Calculated properties

According to PBE, Sr2PdO3 (Immm, orthorhombic) has an atomic volume of 16 Å3/atom. In experiments on it, the volume is 15.10 Å³/atom (diffraction).

At the PBE level, Hf2ZrSiO8 (P-4m2, tetragonal) (at 1.5 GPa) shows a lattice parameter a of 3.485 Å, a lattice parameter c of 10.64 Å, a crystal density of 7.764 g/cc, a mean distance to the closest neighbouring atom of 1.985 Å and a Si-site bond length averaged over the 4 nearest neighbours of 1.914 Å.

At the GFN1-xTB (tight binding) level, SnGe3 (P3m1) (+0.5% uniaxial strain along [0001]) shows an E_strained − E_unstrained of 0.169 meV per atom and a stress along the uniaxial loading direction (positive for tension) of 0.389 GPa.

According to LDA, Cd6S3Se2Te (Cm, monoclinic) (-0.5% uniaxial strain along [100]) has a lattice parameter a of 15.53 Å, a b-axis length of 4.224 Å, a lattice parameter c of 10.06 Å, a crystal density of 5.517 g/cc, a mean distance to the closest neighbouring atom of 2.540 Å and a shortest Cd–neighbor distance in the first coordination shell of 2.488 Å.

According to PBE, Cd2Sb2O7 (Fd-3m) (-2% biaxial strain in the (001) plane) has a calculated Eg (direct) of 0.631 eV.

According to PBEsol, MgZnHf2O6 (R3) (on the lattice of MgZnGe2O6) has an isotropic shear modulus μ (Hill approximation) of 68.07 GPa, a Young's modulus (Voigt–Reuss–Hill average) of 189.8 GPa, a single-crystal elastic constant C11 of 418.9 GPa, a single-crystal elastic constant C12 of 317.5 GPa and a single-crystal elastic constant C13 of 228.1 GPa.

At the LDA level, ScB3As4 (Imm2, orthorhombic) (at 3 GPa) shows an electronic DOS in a window of about ±0.2 eV centered on the Fermi energy of 0.545 states/eV per atom.

According to GFN1-xTB (tight binding), Al3P2As (P3m1) (+1.5% biaxial strain in the (10-10) plane) has an E_strained − E_unstrained of 3.804 meV per atom and a mean biaxial stress (tension positive) of 1.840 GPa.

According to PBE+D3(BJ), MgSnO2 (P4mm, tetragonal) has a calculated Eg (direct) of 1.938 eV.

According to PBEsol, W3MoO12 (I4mm) (+2.4% biaxial strain in the (001) plane, other dimensions held) (remark: doubtful: the gap is so narrow that the bands may be inverted) has a hole effective mass mh* harmonically averaged over directions of 1.735 m₀.

According to PBE, PdNi (P-6m2) (spins alternating (0001) planes) has an atomic volume of 13 Å3/atom.

At the WC level, Cr2SSe (P3m1, trigonal) shows a magnetic moment per atom of 2.0 μB/atom.

According to PBE, CuGa2Al3O8 (P1, triclinic) (on the lattice of CuIn2Al3O8) has a mean distance to the closest neighbouring atom of 1.891 Å and a Ga-site bond length averaged over the 6 nearest neighbours of 2.146 Å.

At the HSE06 level, GeSiCSn (Pmn21, orthorhombic) (-1% uniaxial strain along [001]) shows a calculated energy band gap of 0.8 eV.

According to PBEsol, HfTaSnO6 (Imm2) has an electronic DOS in a window of about ±0.2 eV centered on the Fermi energy of 0.108 states/eV per atom.

According to PBE, Bi3AlO6 (R3) (-1.5% biaxial strain in the (0001) plane) has a lattice parameter a of 5.738 Å, a lattice parameter c of 15.22 Å, a crystal density of 8.605 g/cc, a mean distance to the closest neighbouring atom of 2.070 Å, a shortest O–neighbor distance in the first coordination shell of 1.924 Å and a distance from O to its farthest first-shell neighbor of 2.011 Å.

According to GLLB-SC, PbAl2HfO6 (I-42m, tetragonal) (at 20 GPa) has a calculated Eg (direct) of 4.489 eV.

At the PBEsol level, AgAu2Bi (F-43m) shows a crystal density of 14.77 g/cc, a mean distance to the closest neighbouring atom of 2.960 Å, a lattice parameter a of 6.837 Å and a Bi-site bond length averaged over the 8 nearest neighbours of 2.960 Å.

At the PBE level, wurtzite GaAs shows an atomic volume of 24 Å3/atom. When GaAs (F-43m) is measured, the volume is 22.59 Å³/atom (diffraction).

At the PBEsol level, γ-Li2BeSiO4 (-0.5% biaxial strain in the (001) plane) shows a distance from Si to its farthest first-shell neighbor of 1.648 Å and a strain along the (001) plane normal of 0.414 %.

According to PBEsol, HfGeSi2O8 (Imm2, orthorhombic) (+2% biaxial strain in the (001) plane) has a hole effective mass mh* harmonically averaged over directions of 1.676 m₀, an E_strained − E_unstrained of 8.591 meV per atom and a mean biaxial stress (tension positive) of 7.199 GPa.

At the PBE level, Cs2O (R-3m) (-3% biaxial strain in the (0001) plane) (remark: doubtful) shows an average high-frequency dielectric constant of 4.728.

According to rSCAN, Janus SnSSe has a calculated energy band gap of 1.0 eV. As measured, SnSSe (alloy, P-3m1) has a band gap of 1.59 eV (nanostructure, diffuse reflectance).

According to PBE+D3(BJ), Cs2Te3 (Cmc21, orthorhombic) (+1.5% shear strain between [100] and [010]) has a hole effective mass mh* harmonically averaged over directions of 1.042 m₀.